First-principles data

At the HSE06 level, full-Heusler TiRu<sub>2</sub>Si (uniaxially strained by +1% along [110]) shows a calculated bandgap of 0.7 eV. Experimentally, unstrained TiRu2Si (Fm-3m) has a band gap of 0.24 eV (polycrystal).
At the HSE06+D3 level, C<sub>2</sub>H<sub>4</sub>S<sub>2</sub> (Pna2<sub>1</sub>) (at 3 GPa) shows a maximum distance from S to its first-shell neighbors of 1.628 Å and a volume change of -21.02 %.
At the PBEsol level, wurtzite-stannite Cu<sub>2</sub>ZnSiSe<sub>4</sub> (at 0.5 GPa) shows a median optical transition energy E<sub>med</sub> of 4.281 eV.
According to HSE06+BSE, cubic perovskite KNbO<sub>3</sub> has a spectral reflectance at 589 nm of 20.42 % and a real refractive index (589 nm) of 2.649. In experiments on KNbO3 (Amm2), the refractive index is 2.3.
According to MACE-MPA-0 (machine-learned potential), Ir<sub>6</sub>Pt (C2/m) (remark: without LO-TO splitting) has a highest Γ-point phonon frequency of 166 cm^-1.
According to LDA (VWN), CrRh<sub>2</sub>Pb (I4/mmm) ((001)-plane biaxial strain: +2%, cell clamped out of plane) has a D(E) averaged from about 0.4 eV below to about 0.4 eV above E<sub>F</sub> of 0.766 states/eV per atom and a largest atomic spin magnetic moment of 2.953 μB.
At the TM level, Nb<sub>3</sub>MoSi<sub>2</sub> (Fmm2) (remark: doubtful: it includes the strain energy of another functional's geometry) shows a formation energy of -0.6 eV per atom.
At the rev-vdW-DF2 level, TaSn4S7Se3 (P3m1) shows a formation energy of -0.5 eV per atom.
At the evGW@r2SCAN level, Rb<sub>2</sub>KAg<sub>3</sub>Sb<sub>2</sub> (R-3m) shows a calculated E<sub>g</sub> (direct) of 2.151 eV.
At the r2SCAN level, Mn<sub>2</sub>SbBi (R-3m) shows a bulk modulus K of 61 GPa.
At the MACE-MPA-0 (machine-learned potential) level, NaLi<sub>3</sub>PtO<sub>4</sub> (P1) shows a volume of 12 Å3/atom.
At the r2SCAN level, Rh<sub>3</sub>Ni<sub>5</sub> (Cmmm) shows a total magnetic moment per atom of 0.9 μ_B/atom.